Computed values

At the DFT (r2SCAN) level, eta-Mn₃N₂ (biaxial ε∥ = +3%, (001) plane) shows a unit cell dimension a of 3.051 angstrom, a mass density of 5.753 g/cm^3, an average nearest-neighbor distance of 1.979 angstrom, a shortest bond length from Mn to its first coordination sphere of 1.922 angstrom and a first-shell Mn bond distance (max.) of 2.158 angstrom. Experiment gives unstrained Mn3N2 (tetragonal, I4/mmm) a = 2.974, c = 12.126 Å. According to DFT-PBEsol, SiSSe (I212121) (remark: without LO-TO splitting) has an ω_max(Γ) of 526 cm^-1. At the WC level, MoInZn₂ (P4/mmm, No. 123) shows a DOS within ~0.2 eV of EF of 0.610 states/eV per atom. According to DFT (r2SCAN), BaScSe₂F (P4/mmm, No. 123) (remark: without LO-TO splitting) has an ω_max(Γ) of 356 cm^-1. At the DFT (LDA) level, InN ([11̄00]–[0001] shear strain: +3%) shows a total energy per atom referenced to zero strain of 2.073 meV/atom and a shear stress τ of 1.482 GPa. According to DFT (r2SCAN), orthorhombic perovskite YInO₃ (under an applied pressure of 4.5 GPa) has a first-shell In bond distance (max.) of 2.181 angstrom and a volume change of -2.624 %. According to HSE12, Cu₂As (Fm3̄m, No. 225) (at the lattice parameters of Rh₂As) has a DOS within ~0.2 eV of EF of 0.301 states/eV per atom and a mean carrier speed at the Fermi energy of 10.31 10⁵ m/s. According to DFT-PBEsol, BaSnO3 (Pnma) has a formation energy of -2.2 eV per atom. According to DFT (r2SCAN), 4H-SiC (remark: without LO-TO splitting) has an ω_max(Γ) of 929 cm^-1. As measured, SiC (3-layer polytype, F-43m) has a highest zone-centre phonon of 795 cm⁻¹ (Raman). At the SCAN0 level, HgZnSe2 (Pmc21) shows a calculated Eg^dir of 1.774 eV. At the DFT-PBEsol level, Zn₂SnSiN₄ (I4̄, No. 82) shows a frequency of the lowest Γ-point optical mode (negative values denote imaginary frequencies) of 156.7 cm^-1, an orientationally averaged electronic relative permittivity εr,∞ of 6.315 and a mean long-wavelength refractive index of 2.513. At the hybrid DFT (HSE06) level, WMoPt₂ (Pmm2, No. 25) (remark: doubtful: it includes the strain energy of another functional's geometry) shows a formation energy of -0.3 eV per atom. According to PET-OMat-S (machine-learned potential), Ti₃Co₂Cu (P3̄m1, No. 164) has a frequency of the lowest Γ-point optical mode (negative values denote imaginary frequencies) of 48.95 cm^-1. At the DFT (r2SCAN) level, Rb₂AuCuSe₂ (C2/m, No. 12) (ε_[001] = +2%, uniaxial) shows a first-shell Rb bond distance (max.) of 3.746 angstrom and a mean lateral strain ε_lat of -0.529 %. According to DFT-PBEsol, VZrTa₂Ge₂ (I4mm, No. 107) has a bulk elastic modulus of 164 GPa. According to DFT-PBEsol, Ba₂Te₂SeS (P1, No. 1) (biaxial ε∥ = -1.2%, (001) plane) (remark: doubtful: the gap is so narrow that the bands may be crossed or inverted) has a calculated Eg^dir of 0.379 eV.